Calculated properties

Q: What does hybrid DFT (HSE06) give for Cu2FeSiS4 (Pmn21) (spins up-down-up-down)?
A: The largest on-site spin moment is 3.447 Bohr magnetons and the energy difference E − E(ferromagnetic start) is -0.912 meV per Fe atom.
Experiment gives Cu2FeSiS4 (Pmn21) an ordered moment of 2.9 μB (for Fe, give or take 0.1, at 2 K, by neutron diffraction, on a powder).

Task: estimate the DFT (PBEsol) result for CuAgCdSiSe2Te2 (C2, No. 5).
Answer: formation energy -0.22 eV per atom

Task: estimate the DFT (r2SCAN) result for VAg2 (Immm, No. 71) (remark: not the ground state; doubtful).
Answer: density of states within about 0.2 eV of the Fermi energy 0.950 states/eV per atom, average band velocity magnitude at EF 2.318 10⁵ m/s, Hill-averaged shear modulus GH 52.00 GPa, E_VRH 139.1 GPa, Poisson's ratio (Hill) 0.338 and longitudinal sound velocity vl (polycrystalline) 4.753 km/s

Q: What does DFT (r2SCAN) give for Fe2CoNiB4 (Amm2, No. 38) ((010) plane strained biaxially by +1%)?
A: The density of states within about 0.2 eV of the Fermi energy is 0.363 states/eV per atom, the spin polarisation of the electronic states near the Fermi level is 33.67 % and the largest on-site spin moment is 1.277 Bohr magnetons.

Task: estimate the hybrid DFT (HSE06) result for Y3ScAl4 (Im-3m).
Answer: theoretical VBM–CBM gap 0.00 eV

Q: What does Stillinger-Weber (force field) give for HgZnSe2 (P6_3mc, No. 186)?
A: The cell volume per atom is 25.3 Å³ per atom.

Task: estimate the mBEEF result for ScAgSe2 (P-3m1, No. 164) ((10-10) plane strained biaxially by +2.25%).
Answer: cell volume per atom 22.9 Å³ per atom

Q: What does rev-vdW-DF2 give for Sb3InTe6 (R3m, No. 160)?
A: The cell volume per atom is 32.2 Å³ per atom.

Task: estimate the rev-vdW-DF2 result for TeS2 (P2_12_12_1, No. 19).
Answer: cell volume per atom 27.2 Å³ per atom

Q: What does WC give for MgNi4Ga3 (R-3m, No. 166)?
A: The density of states within about 0.2 eV of the Fermi energy is 0.442 states/eV per atom.

Task: estimate the LDA+U result for Au2Co2TeO6 (C2/m, No. 12) ((010) plane strained biaxially by +4.5%).
Answer: density of states within about 0.4 eV of the Fermi energy 0.061 states/eV per atom, spin polarisation of the electronic states near the Fermi level 17.13 % and largest on-site spin moment 2.619 Bohr magnetons

Q: What does DFT (r2SCAN) give for Ti2Sn (P6_3/mmc, No. 194)?
A: The Hill-averaged shear modulus GH is 67.11 GPa, the E_VRH is 170.3 GPa, the elastic stiffness coefficient c11 is 225.6 GPa, the elastic stiffness coefficient c12 is 105.1 GPa, the elastic stiffness coefficient c13 is 45.47 GPa and the elastic stiffness coefficient c33 is 263.9 GPa.